Simulation summary

| compound | symmetry | case | theory | remark | result | experiment |
|---|---|---|---|---|---|---|
| AgRb3O | No. 221 | - | HSE | - | net magnetic moment μ 0.00 μB per atom | - |
| CoTaGe | No. 216 | - | r²SCAN | - | net magnetic moment μ 0.00 μB per atom | - |
| ZrRbSe2 | No. 166 | - | r2SCAN+rVV10 | - | formation energy from the elements -1.56 eV per atom | - |
| K2GeO2 | No. 19 | - | r2SCAN+rVV10 | - | ρ 3.21 g/cm3; energy relative to competing phases 49 meV atom⁻¹; atomization energy per atom 3.95 eV per atom | - |
| Sr2Pb2Ti3O10 | Imm2 | - | rev-vdW-DF2 | - | calculated bandgap energy 2.11 eV | - |
| Pt2IrNi2Y | No. 65 | - | r²SCAN | - | volume per atom 16.0 Å3/atom | - |
| Bi2PdLa | No. 129 | - | r2SCAN+rVV10 | - | calculated bandgap energy 0.00 eV | - |
| Ti3BaO6 | No. 12 | - | r2SCAN+rVV10 | the magnetic order is undecided | net magnetic moment μ 0.00 μB per atom | - |
| Ba2Zn3As2O2 | I4/mmm | - | r2SCAN with independent particles and r2SCAN's gap, at long wavelengths | - | long-wavelength birefringence in the independent-particle approximation 0.002; index of refraction n(λ → ∞) at the independent-particle level 3.01 | - |
| discandium trisulfide | No. 70 | - | self-consistent phonons (a learned potential corrected by r2SCAN, on DFT's structure as the potential relaxed it when warm) | - | mean atomic volume at 300 K by SCPH with an r²SCAN-corrected machine-learned force field 21.59 Å3/atom; anharmonicity score σ^A at 300 K from SCPH using an r2SCAN-corrected MLIP 0.21 | - |
| Na2PbS2 | P-3m1 | - | r2SCAN+rVV10 | - | formation energy from the elements -1.00 eV per atom | - |
| In2ZrNa | No. 123 | - | GGA-PBE | - | ρ 5.89 g/cm3; energy relative to competing phases 72 meV atom⁻¹; atomization energy per atom 3.14 eV per atom; density of states at the Fermi energy 0.69 per eV per atom | - |
| CuHf2 | No. 140 | - | r²SCAN | - | volume per atom 18.4 Å3/atom | CuHf2 (I4/mmm): volume = 18.64 Å³/atom (diffraction) |
| IrNiTc | No. 63 | - | r²SCAN | - | TDDFT reflectance at 58.4 nm 23.8 %; TDDFT reflectance at 30.4 nm 0.88 %; 1/α at 58.4 nm (TDDFT) 4.5 nm; 1/α at 30.4 nm (TDDFT) 15.6 nm | - |
| Ir3ScC | No. 221 | - | r²SCAN | - | width of the hyperbolic energy window 0.00 eV; C* 6; lightness index L* 76; a* -3; CIE 1976 colour parameter b* -5; minimum ħω_p over polarizations 2.14 eV | - |
| Sr2NO6H3 | No. 189 | - | DD-r2SCANH with spin-orbit coupling | - | DD-r2SCANH minimum direct gap minus fundamental gap 0.53 eV | - |
| K4BaBi2 | Pmm2 | - | r²SCAN | - | net magnetic moment μ 0.00 μB per atom | - |
| Sn2MgCaSr2 | No. 115 | - | r2SCAN+rVV10 | - | net magnetic moment μ 0.00 μB per atom | - |
| Mg2P2Se6 | No. 148 | - | a calculation of effective masses (r2SCAN on HSE06+D3's structure, without spin-orbit coupling) | - | average effective mass of holes 0.97 m_e; m*_DOS,e 2.89 m_e; lightest principal electron mass 0.43 m_e; heaviest principal electron mass 47.61 m_e; energy separation to the next conduction band at the CBM 0.23 eV; valence-band DOS effective mass 4.01 m_e | - |
| SnLiSb | No. 160 | - | GGA-PBEsol | - | PBEsol orientation-averaged coefficient of linear thermal expansion α at 300 K in the full quasiharmonic approximation 35.7 10⁻⁶/K; PBEsol thermal expansion mode cancellation ratio −α_neg/α_pos at 300 K 6 %; (∂T/∂P)_S at 300 K from PBEsol 16.2 K/GPa | - |
| YLa | No. 166 | - | PBEsol with the coupling to phonons | - | Sommerfeld coefficient 9.63 mJ/(mol K²) | - |
| SnPbK2O3 | No. 4 | - | r²SCAN | - | ρ 4.86 g/cm3; energy relative to competing phases 37 meV atom⁻¹; atomization energy per atom 3.82 eV per atom | - |
| CsBrF | No. 139 | - | HSE | - | calculated bandgap energy 3.86 eV | - |
| ordered Cs1.5K0.5LiGaF6 | No. 115 | - | HSE | - | calculated minimum vertical gap between the valence and conduction bands 8.47 eV | - |
| tetragonal spinel LiZnNbO4 | P4322 | - | r2SCAN+rVV10 | - | net magnetic moment μ 0.00 μB per atom | - |
| Sc3RhO6 | R-3 | - | r2SCAN+rVV10 | - | calculated minimum vertical gap between the valence and conduction bands 2.28 eV | - |
| rocksalt scandium monoantimonide | - | wavelength: 633, thickness: 10 | r2SCAN+rVV10, for the best-conducting or the mean polarisation | - | lowest plasmon excitation energy (polarization-averaged or polarized along the best-conducting direction) 15.69 eV | - |
| PdTl2Se2 | No. 71 | - | r2SCAN+rVV10 | - | ρ 8.66 g/cm3; energy relative to competing phases 17 meV atom⁻¹; atomization energy per atom 3.33 eV per atom; density of states at the Fermi energy 0.11 per eV per atom | - |
| Pd5MgSi | No. 123 | - | phonons alone in r2SCAN, at 300 K | - | electron λ_mfp (300 K, r2SCAN) 19.5 nm | - |
| ZnLiNaTe2 | No. 156 | - | r2SCAN+rVV10 | - | lowest optical phonon frequency 55 cm⁻¹; maximum phonon frequency ω_max at Γ (with NAC) 363 cm⁻¹; ν(Na) for oscillation in unison with its own images 142 cm⁻¹ | - |
| SnAuTb3S7 | No. 173 | - | r²SCAN | - | hydrostatic piezoelectric coefficient dh 11.1 pC/N; lowest eigenvalue of the piezoelectric strain tensor d_3jk (field along polar axis 3) -10.3 pC/N; maximum shear-mode piezoelectric charge coefficient 33.6 pC/N; maximum thickness-shear electromechanical coupling coefficient k² 11.3 % | - |
| AgBa2H6 | No. 225 | - | r²SCAN | the magnetic order is undecided | maximum local moment m_max 0.07 μB; saturation magnetization 0.02 T; modulus of the electron spin polarization P(EF) 15 % | - |